1. CdSe (space group P3221, trigonal): LDA mean atomic volume 23.5 Å^3/atom; vs lab value: CdSe (P63mc): volume 28.05 Å³/atom (diffraction)
2. Ge6SiC (space group P3m1), +0.75% biaxial strain in the (0001) plane: PET-OMAD-S (machine-learned potential) mean atomic volume 19.8 Å^3/atom